Calculated properties

## InGa2AlO6 (space group C2/c, No. 15)
r²SCAN results
lattice thermal conductivity along the a axis at 300 K from the Boltzmann transport equation with r2SCAN: 10.39 W/(m·K)
lattice thermal conductivity along the b axis at 300 K (BTE, r2SCAN): 12.34 W/(m·K)
c-axis phonon thermal conductivity κ_ph at T = 300 K (Boltzmann transport equation, r²SCAN meta-GGA): 16.61 W/(m·K)
phonon mean free path at 50% cumulative lattice thermal conductivity at 300 K (BTE, r2SCAN): 117.9 nm
isotopically pure average lattice thermal conductivity at 300 K (r2SCAN, BTE): 13.24 W/(m·K)
four-phonon scattering rate of heat-carrying phonons normalized to their total rate at 300 K (Boltzmann equation, r2SCAN functional): 3.6 %

## MgBe2Se3 (space group Cc, No. 9)
r²SCAN results
lattice thermal conductivity along the a axis at 300 K from the Boltzmann transport equation with r2SCAN: 20.00 W/(m·K)
lattice thermal conductivity along the b axis at 300 K (BTE, r2SCAN): 18.92 W/(m·K)
c-axis phonon thermal conductivity κ_ph at T = 300 K (Boltzmann transport equation, r²SCAN meta-GGA): 19.26 W/(m·K)
phonon mean free path at 50% cumulative lattice thermal conductivity at 300 K (BTE, r2SCAN): 152.3 nm
isotopically pure average lattice thermal conductivity at 300 K (r2SCAN, BTE): 21.49 W/(m·K)
four-phonon scattering rate of heat-carrying phonons normalized to their total rate at 300 K (Boltzmann equation, r2SCAN functional): 6.5 %

## Ca3GdTe4 (space group Pmmm, No. 47)
r²SCAN results
remark: without scattering by electrons or spins; metallic, and in good metals electrons carry most of the heat; the lattice part leaves out scattering by electrons, so may be too high
lattice thermal conductivity along the a axis at 300 K from the Boltzmann transport equation with r2SCAN: 7.61 W/(m·K)
lattice thermal conductivity along the b axis at 300 K (BTE, r2SCAN): 11.16 W/(m·K)
c-axis phonon thermal conductivity κ_ph at T = 300 K (Boltzmann transport equation, r²SCAN meta-GGA): 7.63 W/(m·K)
isotopically pure average lattice thermal conductivity at 300 K (r2SCAN, BTE): 9.08 W/(m·K)
maximum directional lattice thermal conductivity at 300 K from the Boltzmann transport equation with r2SCAN: 11.16 W/(m·K)

## Al2GeTe (space group I-42d, No. 122)
r²SCAN results
lattice thermal conductivity along the a axis at 300 K from the Boltzmann transport equation with r2SCAN: 22.91 W/(m·K)
lattice thermal conductivity along the b axis at 300 K (BTE, r2SCAN): 22.91 W/(m·K)
c-axis phonon thermal conductivity κ_ph at T = 300 K (Boltzmann transport equation, r²SCAN meta-GGA): 21.44 W/(m·K)
phonon mean free path at 50% cumulative lattice thermal conductivity at 300 K (BTE, r2SCAN): 374.0 nm
isotopically pure average lattice thermal conductivity at 300 K (r2SCAN, BTE): 23.65 W/(m·K)
four-phonon scattering rate of heat-carrying phonons normalized to their total rate at 300 K (Boltzmann equation, r2SCAN functional): 9.1 %

## GaP
r2SCAN+rVV10 results
lattice thermal conductivity along the a axis at 300 K from the Boltzmann transport equation with r2SCAN: 106.37 W/(m·K)
lattice thermal conductivity along the b axis at 300 K (BTE, r2SCAN): 106.37 W/(m·K)
c-axis phonon thermal conductivity κ_ph at T = 300 K (Boltzmann transport equation, r²SCAN meta-GGA): 106.37 W/(m·K)
phonon mean free path at 50% cumulative lattice thermal conductivity at 300 K (BTE, r2SCAN): 718.1 nm
isotopically pure average lattice thermal conductivity at 300 K (r2SCAN, BTE): 118.70 W/(m·K)
four-phonon scattering rate of heat-carrying phonons normalized to their total rate at 300 K (Boltzmann equation, r2SCAN functional): 16.0 %
experiment: thermal conductivity = 75.2 W/(m K) (300 K), thermal conductivity = 0.77 W/(cm K) (300 K, n-type)

## RuSi2 (space group Cmce, No. 64)
r²SCAN results
lattice thermal conductivity along the a axis at 300 K from the Boltzmann transport equation with r2SCAN: 21.38 W/(m·K)
lattice thermal conductivity along the b axis at 300 K (BTE, r2SCAN): 19.62 W/(m·K)
c-axis phonon thermal conductivity κ_ph at T = 300 K (Boltzmann transport equation, r²SCAN meta-GGA): 18.79 W/(m·K)
phonon mean free path at 50% cumulative lattice thermal conductivity at 300 K (BTE, r2SCAN): 65.1 nm
isotopically pure average lattice thermal conductivity at 300 K (r2SCAN, BTE): 21.02 W/(m·K)
4-phonon to total scattering rate ratio τ_4ph⁻¹/τ_tot⁻¹ for heat-carrying modes at 300 K (r2SCAN): 1.69 %

## Cd2SnGeP4 (space group I-4)
r2SCAN+rVV10 results
lattice thermal conductivity along the a axis at 300 K from the Boltzmann transport equation with r2SCAN: 13.74 W/(m·K)
lattice thermal conductivity along the b axis at 300 K (BTE, r2SCAN): 13.74 W/(m·K)
c-axis phonon thermal conductivity κ_ph at T = 300 K (Boltzmann transport equation, r²SCAN meta-GGA): 12.38 W/(m·K)
phonon mean free path at 50% cumulative lattice thermal conductivity at 300 K (BTE, r2SCAN): 317.4 nm
isotopically pure average lattice thermal conductivity at 300 K (r2SCAN, BTE): 13.89 W/(m·K)
four-phonon scattering rate of heat-carrying phonons normalized to their total rate at 300 K (Boltzmann equation, r2SCAN functional): 16.3 %

## MgAgAs-type LuNiSb
r²SCAN results
lattice thermal conductivity along the a axis at 300 K from the Boltzmann transport equation with r2SCAN: 11.22 W/(m·K)
lattice thermal conductivity along the b axis at 300 K (BTE, r2SCAN): 11.22 W/(m·K)
c-axis phonon thermal conductivity κ_ph at T = 300 K (Boltzmann transport equation, r²SCAN meta-GGA): 11.22 W/(m·K)
phonon mean free path at 50% cumulative lattice thermal conductivity at 300 K (BTE, r2SCAN): 51.9 nm
isotopically pure average lattice thermal conductivity at 300 K (r2SCAN, BTE): 11.45 W/(m·K)
four-phonon scattering rate of heat-carrying phonons normalized to their total rate at 300 K (Boltzmann equation, r2SCAN functional): 5.7 %
experiment: thermal conductivity = 5.9 W/(m K) (polycrystal, 300 K, less the electrons' part, laser flash)

## Ca2PtO4 (space group Cmmm, No. 65)
r²SCAN results
lattice thermal conductivity along the a axis at 300 K from the Boltzmann transport equation with r2SCAN: 14.25 W/(m·K)
lattice thermal conductivity along the b axis at 300 K (BTE, r2SCAN): 12.87 W/(m·K)
c-axis phonon thermal conductivity κ_ph at T = 300 K (Boltzmann transport equation, r²SCAN meta-GGA): 42.84 W/(m·K)
phonon mean free path at 50% cumulative lattice thermal conductivity at 300 K (BTE, r2SCAN): 54.8 nm
isotopically pure average lattice thermal conductivity at 300 K (r2SCAN, BTE): 23.67 W/(m·K)
four-phonon scattering rate of heat-carrying phonons normalized to their total rate at 300 K (Boltzmann equation, r2SCAN functional): 5.0 %

## InSnS3 (space group R-3)
r2SCAN+rVV10 results
lattice thermal conductivity along the a axis at 300 K from the Boltzmann transport equation with r2SCAN: 4.91 W/(m·K)
lattice thermal conductivity along the b axis at 300 K (BTE, r2SCAN): 4.91 W/(m·K)
c-axis phonon thermal conductivity κ_ph at T = 300 K (Boltzmann transport equation, r²SCAN meta-GGA): 0.80 W/(m·K)
phonon mean free path at 50% cumulative lattice thermal conductivity at 300 K (BTE, r2SCAN): 44.4 nm
isotopically pure average lattice thermal conductivity at 300 K (r2SCAN, BTE): 3.58 W/(m·K)
four-phonon scattering rate of heat-carrying phonons normalized to their total rate at 300 K (Boltzmann equation, r2SCAN functional): 8.7 %

## MgSnP2 (space group I-42d)
r²SCAN results
lattice thermal conductivity along the a axis at 300 K from the Boltzmann transport equation with r2SCAN: 18.48 W/(m·K)
lattice thermal conductivity along the b axis at 300 K (BTE, r2SCAN): 18.48 W/(m·K)
c-axis phonon thermal conductivity κ_ph at T = 300 K (Boltzmann transport equation, r²SCAN meta-GGA): 21.48 W/(m·K)
phonon mean free path at 50% cumulative lattice thermal conductivity at 300 K (BTE, r2SCAN): 255.6 nm
isotopically pure average lattice thermal conductivity at 300 K (r2SCAN, BTE): 20.65 W/(m·K)
four-phonon scattering rate of heat-carrying phonons normalized to their total rate at 300 K (Boltzmann equation, r2SCAN functional): 7.6 %

## BaAl2Ti2O8 (space group P-3, No. 147)
r²SCAN results
lattice thermal conductivity along the a axis at 300 K from the Boltzmann transport equation with r2SCAN: 4.36 W/(m·K)
lattice thermal conductivity along the b axis at 300 K (BTE, r2SCAN): 4.36 W/(m·K)
c-axis phonon thermal conductivity κ_ph at T = 300 K (Boltzmann transport equation, r²SCAN meta-GGA): 2.43 W/(m·K)
phonon mean free path at 50% cumulative lattice thermal conductivity at 300 K (BTE, r2SCAN): 8.3 nm
isotopically pure average lattice thermal conductivity at 300 K (r2SCAN, BTE): 3.73 W/(m·K)
four-phonon scattering rate of heat-carrying phonons normalized to their total rate at 300 K (Boltzmann equation, r2SCAN functional): 9.9 %

## BaTeS3 (space group Pnma, No. 62)
r2SCAN+rVV10 results
lattice thermal conductivity along the a axis at 300 K from the Boltzmann transport equation with r2SCAN: 0.81 W/(m·K)
lattice thermal conductivity along the b axis at 300 K (BTE, r2SCAN): 0.73 W/(m·K)
c-axis phonon thermal conductivity κ_ph at T = 300 K (Boltzmann transport equation, r²SCAN meta-GGA): 0.72 W/(m·K)
phonon mean free path at 50% cumulative lattice thermal conductivity at 300 K (BTE, r2SCAN): 8.5 nm
isotopically pure average lattice thermal conductivity at 300 K (r2SCAN, BTE): 0.76 W/(m·K)
four-phonon scattering rate of heat-carrying phonons normalized to their total rate at 300 K (Boltzmann equation, r2SCAN functional): 15.6 %

## Mg2InPN4 (space group Pmn21, No. 31)
r²SCAN results
lattice thermal conductivity along the a axis at 300 K from the Boltzmann transport equation with r2SCAN: 33.28 W/(m·K)
lattice thermal conductivity along the b axis at 300 K (BTE, r2SCAN): 25.18 W/(m·K)
c-axis phonon thermal conductivity κ_ph at T = 300 K (Boltzmann transport equation, r²SCAN meta-GGA): 32.00 W/(m·K)
phonon mean free path at 50% cumulative lattice thermal conductivity at 300 K (BTE, r2SCAN): 356.3 nm
isotopically pure average lattice thermal conductivity at 300 K (r2SCAN, BTE): 30.72 W/(m·K)
four-phonon scattering rate of heat-carrying phonons normalized to their total rate at 300 K (Boltzmann equation, r2SCAN functional): 2.1 %

## MgBeTe2 (space group I-42d, No. 122)
r²SCAN results
lattice thermal conductivity along the a axis at 300 K from the Boltzmann transport equation with r2SCAN: 16.74 W/(m·K)
lattice thermal conductivity along the b axis at 300 K (BTE, r2SCAN): 16.74 W/(m·K)
c-axis phonon thermal conductivity κ_ph at T = 300 K (Boltzmann transport equation, r²SCAN meta-GGA): 14.62 W/(m·K)
phonon mean free path at 50% cumulative lattice thermal conductivity at 300 K (BTE, r2SCAN): 97.3 nm
isotopically pure average lattice thermal conductivity at 300 K (r2SCAN, BTE): 18.49 W/(m·K)
four-phonon scattering rate of heat-carrying phonons normalized to their total rate at 300 K (Boltzmann equation, r2SCAN functional): 13.5 %

## Al2Si2O7 (space group C2/c, No. 15)
r2SCAN+rVV10 results
lattice thermal conductivity along the a axis at 300 K from the Boltzmann transport equation with r2SCAN: 20.13 W/(m·K)
lattice thermal conductivity along the b axis at 300 K (BTE, r2SCAN): 19.00 W/(m·K)
c-axis phonon thermal conductivity κ_ph at T = 300 K (Boltzmann transport equation, r²SCAN meta-GGA): 22.75 W/(m·K)
phonon mean free path at 50% cumulative lattice thermal conductivity at 300 K (BTE, r2SCAN): 138.3 nm
isotopically pure average lattice thermal conductivity at 300 K (r2SCAN, BTE): 20.77 W/(m·K)
four-phonon scattering rate of heat-carrying phonons normalized to their total rate at 300 K (Boltzmann equation, r2SCAN functional): 10.5 %